Cs2SeF2Cl4 (I4/mmm), Bi substituting for Se, 1 in 4 by DD-PBE0 -> calculated widest gap near the Fermi level 2.432 eV, calculated gap between filled and empty levels 2.289 eV, net spin moment of the cell 1 μB, largest spin moment on one atom 0.168 μB
TlRbS (R3m) by DFT-HSE06 -> calculated widest gap near the Fermi level 2.117 eV, calculated gap between filled and empty levels 2.117 eV
ZnNi2SrF8 (Cmmm), fluorine-site sulfur (S_F) (next to 2 Ni and 1 Zn), 1 of 32 replaced by DSH -> calculated widest gap near the Fermi level 5.459 eV, calculated gap between filled and empty levels 5.459 eV, net spin moment of the cell 17 μB, largest spin moment on one atom 1.880 μB
BiPbO2F (P2_1/m), neutral fluorine vacancy (V_F), cell size N_atoms = 30 by r²SCAN+rVV10 -> calculated widest gap near the Fermi level 1.820 eV, calculated gap between filled and empty levels 0.000 eV
1T-platinum disulfide by r²SCAN+rVV10 (remark: doubtful: the k-mesh, or the interpolation on it, may be too coarse) -> calculated widest gap near the Fermi level 0.841 eV, calculated gap between filled and empty levels 0.841 eV [expt.: band gap 0.95 eV]
ordered Cd0.375Zn0.625Te (P1) by DFT-r2SCAN -> calculated widest gap near the Fermi level 1.340 eV, calculated gap between filled and empty levels 1.340 eV
Pt3BSi8P6 (P1), short dopant–dopant distance by DFT-HSE06 -> calculated widest gap near the Fermi level 0.502 eV, calculated gap between filled and empty levels 0.000 eV
Zn2TiO4 (P4322) by DFT-HSE06 -> calculated widest gap near the Fermi level 4.241 eV, calculated gap between filled and empty levels 4.241 eV [expt.: Zn2TiO4 (cubic inverse spinel, Fd-3m): optical gap 3.56 eV (direct Tauc plot, phase assigned within multiphase powder, diffuse reflectance Tauc plot)]
Ti2ZrN2O3 (C2/m), nitrogen-site carbon (C_N) (next to 4 Ti), 1 of 12 replaced by DFT-PBEsol (remark: doubtful) -> calculated widest gap near the Fermi level 1.319 eV
rutile MgF2 (P42/mnm), Bi substituting for Mg, 1 in 8 by DFT-HSE06 -> calculated widest gap near the Fermi level 4.580 eV, calculated gap between filled and empty levels 1.835 eV, net spin moment of the cell 1 μB [expt.: undoped MgF2 (P42/mnm): optical gap 11.8 eV (single crystal, approximate one-photon absorption edge)]
LaAuSTe (Pbcm) by DFT-HSE06 -> calculated widest gap near the Fermi level 1.174 eV, calculated gap between filled and empty levels 1.174 eV
Cs5Nb2S4Br9 (Immm), neutral Nb interstitial, 40-atom cell by DFT-PBEsol (remark: doubtful) -> calculated widest gap near the Fermi level 0.592 eV
HfMg2O4 (Fd-3m) by DFT-HSE06 -> calculated widest gap near the Fermi level 6.135 eV, calculated gap between filled and empty levels 6.135 eV
alpha-vanadium pentoxide, vanadium-site manganese (Mn_V), x_Mn = 25% by r²SCAN0 (remark: doubtful) -> calculated widest gap near the Fermi level 3.196 eV [expt.: undoped V2O5 (Pmmn): optical gap 2.31 eV (powder, diffuse reflectance)]
Fe2BaB2O7 (R32), iron-site manganese (Mn_Fe), 1 of 6 replaced by DD-RSH-CAM (remark: not the ground state) -> calculated widest gap near the Fermi level 6.259 eV, calculated gap between filled and empty levels 6.259 eV, net spin moment of the cell 29 μB, largest spin moment on one atom 4.239 μB
Si11C (Pmm2), silicon-site tin (Sn_Si) (site 5 of 7), 1 of 44 replaced by B3PW91 (remark: doubtful) -> calculated widest gap near the Fermi level 0.509 eV, calculated gap between filled and empty levels 0.509 eV
Hg3S2F2 (I213), O substituting for F, 12.5% O by r²SCAN+D4 -> calculated widest gap near the Fermi level 1.320 eV, calculated gap between filled and empty levels 0.000 eV
Si7GeSn6 (Imm2), neutral tin-on-silicon antisite (Sn_Si) (site 5 of 7), cell size N_atoms = 28 by DFT-HSE06 -> calculated widest gap near the Fermi level 0.302 eV, calculated gap between filled and empty levels 0.302 eV
Al2GaP3 (P2_1), gallium-site lead (Pb_Ga), 1 of 4 replaced by r²SCAN+rVV10 -> calculated widest gap near the Fermi level 0.929 eV, calculated gap between filled and empty levels 0.000 eV
In3GaS4 (Pm) by HSE12s -> calculated widest gap near the Fermi level 1.925 eV, calculated gap between filled and empty levels 1.925 eV
OsBa2HO6 (Cm), neutral oxygen vacancy (V_O) (site 1 of 5), cell size N_atoms = 30 by DFT-PBEsol (remark: not the ground state) -> calculated widest gap near the Fermi level 0.922 eV, calculated gap between filled and empty levels 0.000 eV
Tl2BiAsTe4 (P2/m), neutral Tl vacancy (site 1 of 2), 32-atom cell by DFT-r2SCAN -> calculated widest gap near the Fermi level 0.528 eV, calculated gap between filled and empty levels 0.000 eV
Ga3AlP2As2 (Cmm2), Ge substituting for P, 1 in 8 by DFT-HSE06 -> calculated widest gap near the Fermi level 1.612 eV, calculated gap between filled and empty levels 0.000 eV
Al2Fe3Si3 (P-1), silicon-site tin (Sn_Si) (11-fold site), x_Sn = 16.7% by GLLB-SC -> calculated widest gap near the Fermi level 0.297 eV, calculated gap between filled and empty levels 0.297 eV [expt.: undoped Al2Fe3Si3 (P-1): band gap 0.18 eV (polycrystal, Arrhenius plot of resistivity)]
BaH2Cu3V2O10 (C2/m), oxygen-site sulfur (S_O) (site 1 of 4), 1 of 20 replaced by r²SCAN+D3(BJ) (remark: not the ground state) -> calculated widest gap near the Fermi level 0.635 eV, calculated gap between filled and empty levels 0.585 eV
BiGa2SbO8 (Cmmm) by TASK -> calculated widest gap near the Fermi level 1.277 eV, calculated gap between filled and empty levels 0.983 eV
TiCsTe2 (C2/c), neutral tellurium-on-titanium antisite (Te_Ti), cell size N_atoms = 32 by CAM-B3LYP -> calculated widest gap near the Fermi level 4.131 eV, calculated gap between filled and empty levels 4.131 eV, net spin moment of the cell 4 μB, largest spin moment on one atom 0.970 μB
wurtzite-derived magnesium germanium nitride, magnesium-site arsenic (As_Mg), x_As = 25% by DFT-HSE06 -> calculated widest gap near the Fermi level 0.971 eV, calculated gap between filled and empty levels 0.000 eV [expt.: MgGeN2 (Pna21): band gap 4.28 eV (film, optical transmittance)]
Zn6MgS3Te4 (Cm) by HISS -> calculated widest gap near the Fermi level 2.413 eV, calculated gap between filled and empty levels 2.413 eV
rock-salt cadmium selenide, cadmium-site cobalt (Co_Cd), 1 of 16 replaced by DFT-HSE06 -> calculated widest gap near the Fermi level 0.414 eV, calculated gap between filled and empty levels 0.000 eV [expt.: undoped CdSe (phase not stated): band gap 1.74 eV (bulk, direct)]
SnNa2Br4 (Cmmm), tin-site indium (In_Sn), 1 of 4 replaced by r²SCAN+rVV10 -> calculated widest gap near the Fermi level 1.232 eV, calculated gap between filled and empty levels 0.329 eV
antifluorite lithium oxide, lithium-site iridium (Ir_Li), 1 of 32 replaced by TASK (remark: doubtful) -> calculated widest gap near the Fermi level 1.470 eV [expt.: undoped Li2O (Fm-3m): band gap 8.0 eV]